Simulation summary

When Te substituting for Ge in orthorhombic CuGeO3 (Pmma) (1 in 6) is calculated with HSE (remark: not the ground state), the calculated max. energy gap near EF is 2.389 eV, the calculated E_gap (HOMO-LUMO) is 2.389 eV, the cell spin magnetic moment is 6 Bohr magnetons and the largest on-site spin moment is 0.778 Bohr magnetons. Experiment gives undoped CuGeO3 (orthorhombic chain germanate, Pmma) a band gap of 3.5 eV (optical absorption).
We ran HSE on Si substituting for Cu in 2H-YCuO2 (P63/mmc) (25% Si) and found that its calculated max. energy gap near EF is 0.642 eV and its calculated E_gap (HOMO-LUMO) is 0.000 eV. Measurements on undoped YCuO2 (phase not stated) find an optical gap of 3.5 eV.
When a neutral Ag vacancy in Ag3PO4 (R3c) (32-atom cell) is calculated with r²SCAN, the calculated max. energy gap near EF is 0.983 eV and the calculated E_gap (HOMO-LUMO) is 0.000 eV.
We ran HISS on Nb(Ta) (site 2 of 2) in V₂Ta₂SrO₁₁ (Cm) (1 out of 4) and found that its calculated max. energy gap near EF is 4.888 eV and its calculated E_gap (HOMO-LUMO) is 4.888 eV.